Experiment gives NbB (Cmcm) a volume of 11.39 Å³/atom (diffraction). With GGA-PBEsol, we obtain for CrB-type NbB (space group Cmcm) a volume of 11.2 Å³ per atom.
With vdW-DF-cx, we obtain for Ba2Bi2Te5 (space group P-3m1) a volume of 37.4 Å³ per atom.
When Ag5SbS4 (Cmc21) is measured, the volume is 20.80 Å³/atom (diffraction). Calculations on Ag5SbS4 (space group No. 36) with r2SCAN+rVV10 yield a volume of 20.6 Å³ per atom.
Calculations on osmium trioxide (space group No. 227) with r²SCAN yield a volume of 16.0 Å³ per atom.